Co2ZrSi2 (100) [I4/mmm, tetragonal], 3.7 Å thin film | LDA | D(E) averaged from about 0.2 eV below to about 0.2 eV above EF: 0.921 states/eV per atom
orthorhombic MgSiN2 [Pna21], neutral Si interstitial, 32-atom cell, from the pure elements | PET-OMat-S (machine-learned potential) | formation energy E_f: 7.7 eV
In2Ga2AlAs5 [R3m, rhombohedral] | r²SCAN+D3(BJ)-ATM (remark: doubtful: it includes the strain energy of another functional's geometry) | heat of formation: -0.4 eV atom⁻¹
ZrTiO4 [C2/m, monoclinic] | HSE06 | calculated band gap: 4.2 eV; vs experimental value: ZrTiO4 (alloy, Pbcn): band gap = 3.65 eV (diffuse reflectance at room temperature)